Calculated properties

formula & space group & system & method & remark & average volume per atom [Å³ per atom] & experiment \\
\hline
barium nickel oxide Ba3NiO4 & R-3c, rhombohedral & uniaxially strained by +1% along [0001] & PBEsol & - & 18 & - \\
Ti-Mo-Co compound Ti4MoCo & Cmmm, orthorhombic & - & EAM (force field) & - & 16 & - \\
lead mercury telluride Pb3HgTe4 & P4/mmm, tetragonal & pressure: 2 GPa & r²SCAN & - & 32 & - \\
AsS & C2/c, monoclinic & pressure: 3 GPa & rev-vdW-DF2 & - & 21 & AsS (C2/c) at ambient pressure: volume = 25.36 Å³/atom (diffraction) \\
hafnium titanium cobalt antimonide Hf3Ti3CoSb2 & P-62m, hexagonal & - & rSCAN & - & 19 & - \\
Na2AlBSe4 & I-4, tetragonal & - & r2SCAN-L & - & 23 & - \\
strontium yttrium selenide SrY2Se4 & P2/m, monoclinic & - & SCAN & - & 30 & - \\
Ga2SiO5 & Pnma, orthorhombic & pressure: 6 GPa & r²SCAN & - & 11 & - \\
CaLaAgSSe2 & Cmcm & - & GAM & - & 27 & - \\
Ba4NiAgO8 & Cmmm & - & PET-OMat-S (machine-learned potential) & - & 16 & - \\
Ti-Zr-Fe compound Ti4ZrFe5 & P4/mmm, tetragonal & - & MACE-MPA-0 (machine-learned potential) & - & 14 & - \\
WCl3Br & C2/m, monoclinic & pressure: 0.5 GPa & HSE06+D3 & doubtful & 25 & - \\
Mo3VSe4Te4 & Pm, monoclinic & uniaxially strained by -4.5% along [010] & r2SCAN+rVV10 & - & 23 & - \\
zirconium tantalum platinum germanide ZrTa3Pt2Ge4 & P1, triclinic & - & PET-OMAD-S (machine-learned potential) & - & 17 & - \\
WMoSe4 & P-6m2 & P-6m2 order with 50% unlike pairs & r2SCAN+D3(BJ) & - & 21 & - \\
SnZnSe2 & I-42d & - & r²SCAN & doubtful: it relaxed to a cell whose proportions differ from the given one's by over 8% & 26 & - \\